| crystal | space group | case | lab value | theory | remark | result |
|---|---|---|---|---|---|---|
| NiAg2Cu2Al5 | Cm | (010) surface, 8.2 Å film | - | MACE-MPA-0 (machine-learned potential) | - | surface energy 1.13 J/m² |
| KNaLi2Te2(110) | Pmma, orthorhombic | slab thickness = 9.3 Å | - | revPBE | - | computed E_g (direct) 2.182 eV |
| YCo2Ge2 | I4/mmm | Pd substituting for Co, 1 in 10 | - | LAK | doubtful: it includes the strain energy of another functional's geometry | substitutional energy -0.36 eV |
| GeBiSbTe4 | R3m, rhombohedral | neutral missing Sb atom (VSb), 28-atom cell, μ_i = μ_i(pure element) | - | PET-MAD-S 1.6 (machine-learned potential) | doubtful: it includes the strain energy of another functional's geometry | ΔE_f 1.16 eV |
| FeSi-type chromium monosilicide | - | - | formation enthalpy -13.1 kcal/mol (298 K) | PET-OMat-S (machine-learned potential) | - | E_f -0.29 eV per atom |
| wurtzite gallium(III) nitride(10-10) | - | slab thickness = 13.8 Å | bulk GaN (2H, P63mc): band gap 3.44 eV (direct) | HSE06@PBE | - | computed VBM–CBM gap 2.88 eV |
| HfTaSe4 | P2/m | sheet, 1 layer | - | PBEsol | doubtful | D(E) averaged from about 0.2 eV below to about 0.2 eV above E_F 0.379 states/eV per atom |
| InGaAl5PAs6 | Cm, monoclinic | - | - | PET-OMAD-S (machine-learned potential) | - | bulk modulus B_0 67 GPa |
| IrCoPd2As2 | Pmn21, orthorhombic | Ni replacing Pd (NiPd) (13-fold site), 12.5% Ni doping | - | RPBE | - | D(E) averaged from about 0.4 eV below to about 0.4 eV above E_F 0.466 states/eV per atom |
| PtAu(10-10) | R-3m, rhombohedral | slab thickness = 6.6 Å | - | PBE | - | work function 5.52 eV |
| bismuth selenide iodide | Pnma, orthorhombic | - | volume 32.34 Å³/atom (293 K, diffraction) | r2SCAN | - | V/N 35.1 Å3/atom |
| fcc elemental silver(111) | - | slab thickness = 9.6 Å | Ag (Fm-3m): mean surface energy 1.1 J/m² (solid-vapour, at the melting point) | PBEsol | doubtful: it includes the strain energy of another functional's geometry | surface energy 1.01 J/m² |
| ordered Hf0.5Zr0.5O2(010) | Pc, monoclinic | slab thickness = 10.1 Å | - | PBEsol | - | ionization potential 7.09 eV |
| Th2SiGeO8 | I-4m2, tetragonal | - | - | MACE-MPA-0 (machine-learned potential) | - | bulk modulus B_0 152 GPa |
| PtNi2(10-11) | P-3m1, trigonal | slab thickness = 6.4 Å | - | PBEsol | - | work function 5.19 eV |
| ordered ZnSe0.5Te0.5(11-20) | R3m, rhombohedral | slab thickness = 4.1 Å | bulk ZnSe0.5Te0.5 (alloy, F-43m): band gap 2.3 eV | GLLB-SC | - | computed E_g (direct) 4.063 eV |
| Ga3AlP2As2 | Pm, monoclinic | - | - | PBEsol | - | V/N 21.4 Å3/atom |
| marcasite FeTe2 | Pnnm | (010) surface, 9.2 Å film | - | PBEsol | doubtful | average nearest-neighbor distance 2.464 Å; separation of the film's two opposite outermost atomic planes 8.059 Å; closest atom–atom distance 2.397 Å |
| indium(III) phosphide | - | slab model of the (110) surface, around 8 angstroms thick, outermost indium swapped out for gallium | - | PBEsol | - | D(E) averaged from about 0.2 eV below to about 0.2 eV above E_F 0.379 states/eV per atom |
| MnBiSbTe4 | R3m | sheet, 1 layer | - | PBE+D3(BJ) | - | cleaving energy 0.46 J/m² |
| Fe12SnPbBi2 | P-6m2, hexagonal | - | - | PET-OMat-S (machine-learned potential) | - | G_VRH 42.19 GPa; E_VRH 108.0 GPa; elastic stiffness coefficient c11 116.7 GPa; elastic stiffness coefficient c12 52.58 GPa; elastic stiffness coefficient c13 57.73 GPa; elastic stiffness coefficient c33 183.7 GPa |
| CoNiSi2 | Pmmm, orthorhombic | Ir replacing Co (IrCo), (100)-oriented, in-plane biaxial strain of -3.6%, 1 of 8 sites doped | - | PBEsol | - | cell length a 2.673 Å; b-axis length 3.043 Å; c 5.345 Å; mean distance between the dopant and its 14 nearest neighbours 2.603 Å; change in average atomic volume 2.499 % |
| palladium diantimonide(111) | Pa-3, cubic | slab thickness = 7.5 Å | - | PET-OMat-S (machine-learned potential) | - | surface energy 0.74 J/m² |
| HfZrTiS6 | R3, rhombohedral | - | - | GLLB-SC | - | average electron effective mass 0.74 m_0 |